1. InScY₂Zn₈ [Pmm2]: DFT (PBE) mass per unit volume 6.231 g/cm³, average distance from each atom to its closest neighbor 2.704 Å, lattice parameter a 4.449 Å, b 6.710 Å, cell length c 7.683 Å, ⟨dNN⟩ (Sc site, 14-fold coordination) 3.046 Å
2. Al₂As₂InP [I-4m2], at 1 GPa: DFT (PBEsol) volume 23.3 Å3/atom
3. HfTa2NbO8 [Imm2]: DFT (PBE) electronic density of states near the Fermi level (within about 0.4 eV) 0.375 states/eV per atom
4. CoFe [Cmmm], at 4 GPa: PET-OMat-S (machine-learned potential) volume 11.1 Å3/atom; vs experiment: CoFe (Pm-3m) at ambient pressure: volume 11.66 Å³/atom (diffraction)
5. CaFeOS [Cmcm]: DFT (PBE) total magnetic moment per atom 1.00 μB per atom
6. SrAl2SnO6 [R32]: AM05 calculated energy band gap 0.60 eV
7. tetragonal OSZr [P4/nmm], -1% uniaxial strain along [110]: PET-OMAD-S (machine-learned potential) (remark: without LO-TO splitting) ω_max(Γ) 581 1/cm
8. MgCdZn2O4 [R3m], +2.25% biaxial strain in the (11-20) plane: DFT (PBEsol) calculated direct band gap 0.397 eV
9. CdSe₂Zn [P3m1]: DFT (PBEsol) formation enthalpy -0.58 eV atom⁻¹
10. InGaP2 [P3m1]: PET-MAD-S 1.6+D3(BJ) (machine-learned potential) formation enthalpy -0.39 eV atom⁻¹
11. CoPtRuSi₆ [Imm2]: DFT (PBE) volume 14.7 Å3/atom
12. As₂Ge₃P₄Si₃, 2D sheet, +1% biaxial strain in its plane: DFT (PBE) E_vac − E_CBM 3.78 eV